r2SCAN gives Sr6RhPd2 (space group P21/c) a V/N of 35.3 Å³/atom. r²SCAN+rVV10 predicts that Na3Sr2YbSb2As (space group Amm2) has a V/N of 28.7 Å³/atom. Measurements on C8H6Cd2I4N4 (P21/c) find a volume of 16.58 Å³/atom (223 K, diffraction). r²SCAN+rVV10 gives C8H6Cd2I4N4 (space group P21/c) a V/N of 16.2 Å³/atom. r2SCAN predicts that LaY2Zn4Si4 (space group Immm) has a V/N of 19.1 Å³/atom. r2SCAN gives Na2HoErS4 (space group P2/m) a V/N of 22.2 Å³/atom. r2SCAN predicts that Ir2ZnB (space group Cmcm) has a V/N of 12.2 Å³/atom. r²SCAN+rVV10 predicts that CsNaSrCl4 (space group P2_1/m) has a V/N of 31.9 Å³/atom. r2SCAN gives Sc3Ni4As4 (space group Immm) a V/N of 14.8 Å³/atom. r²SCAN+U+rVV10 predicts that (H3O)Fe(H5O2)F5·2H2O (space group Pc) has a V/N of 8.5 Å³/atom. r2SCAN gives Fe3NiAs8 (space group P2/m) a V/N of 15.5 Å³/atom. r²SCAN+U gives K3UI2Br6 (space group C2/m) a V/N of 41.9 Å³/atom. r²SCAN+rVV10 gives C11H15AgCl2N2O6S (space group P2_1) a V/N of 10.3 Å³/atom. r2SCAN gives Hf2Pd9Ag (space group P4/mmm) a V/N of 15.7 Å³/atom. r²SCAN+rVV10 gives SnNb2Te4 (space group P2_1/c) a V/N of 28.0 Å³/atom. r2SCAN gives Ca2Rh4Sb3As (space group P-4m2) a V/N of 20.5 Å³/atom. Measurements on YMnO3 (P63cm) find a volume of 12.41 Å³/atom (293 K, diffraction). r²SCAN+U gives YMnO3 (space group P2_1/m) a V/N of 12.7 Å³/atom. r2SCAN gives Ta10Ge7 (space group P-31m) a V/N of 16.5 Å³/atom. r²SCAN+rVV10 predicts that W2MoSe4S2 (space group P3m1) has a V/N of 20.4 Å³/atom. r²SCAN+rVV10 predicts that CsBeVTe3 (space group P21/m) has a V/N of 31.2 Å³/atom. r²SCAN+U+rVV10 gives C14H26Mo2N3NaO17 (space group P1) a V/N of 8.9 Å³/atom. r²SCAN+rVV10 predicts that PtOF2 (space group Pca21) has a V/N of 11.3 Å³/atom. r2SCAN predicts that CaNi3B2 (space group P6_422) has a V/N of 10.7 Å³/atom. r2SCAN predicts that PrMg2Ni9 (space group R-3m) has a V/N of 13.3 Å³/atom. r2SCAN predicts that Ta3Nb2W (space group P2_1/m) has a V/N of 17.6 Å³/atom.